First-principles data

Formula & Symmetry & Case & Functional & Electron affinity [eV] & experiment \\
\hline
rhombohedral In$_5$NP$_2$As$_2$(11-20) & R3m, #160 & film 8.3 angstroms in thickness & GGA-PBE & 4.42 & - \\
rhombohedral NaLaO$_2$(11-20) & R-3m, #166 & film 7.3 angstroms in thickness & HSE06@PBE & 1.09 & - \\
gamma-CuBr & F-43m & (110) surface, 10.1 Å film & DFT-LDA & 4.18 & - \\
LiInS$_2$ & - & (11-20) surface slab, thickness ≈ 8 Å, indices referred to the ordered cell, Te substituted for the outermost S & r²SCAN & 3.80 & - \\
orthorhombic InGa$_2$Al$_2$Sb$_5$(100) & Imm2, #44 & film 6.7 angstroms in thickness & PBE+D3 & 4.52 & - \\
SnGeO4 & P21/c & (010) surface, 9.8 Å film & GGA-PBE & 6.40 & - \\
tetragonal BaLiTeF(100) & P4/nmm, #129 & film 6.7 angstroms in thickness & GGA-PBEsol & 2.25 & - \\
rhombohedral NaYAsBr(11-20) & R3m, #160 & film 8.2 angstroms in thickness & DFT-LDA & 2.95 & - \\
rhombohedral NaNCO(11-20) & R3m, #160 & film 3.5 angstroms in thickness & r²SCAN+rVV10 & 1.32 & - \\
orthorhombic As & Cmce, #64 & nanosheet, 3-layer-thick film & PBE+D3 & 4.18 & - \\
Ga$_3$TeS$_2$ & - & nanosheet & GGA-PBE & 4.00 & - \\
α-GeSe & - & nanosheet, 1L & HSE06@PBE & 3.14 & GeSe (Pnma): electron affinity 4.27 eV (ionisation energy less the band gap) \\
wurtzite InN(11-20) & P6$_3$mc, #186 & film 7.1 angstroms in thickness & GGA-PBE & 4.83 & InN (P63mc): electron affinity 5.8 eV (approximate) \\
trigonal Mg$_2$SnZn$_3$S$_3$Se$_3$(10-10) & P31m, #157 & film 6.0 angstroms in thickness & r²SCAN+D3(BJ)-ATM & 3.52 & - \\
tetragonal Na$_4$MgTe$_2$Cl$_2$(100) & I4/mmm, #139 & film 8.8 angstroms in thickness & HSEsol & 2.90 & - \\
AsBrCd2(11-20) slab & No. 156 & 4.2 Å thick film & GGA-PBEsol & 4.17 & - \\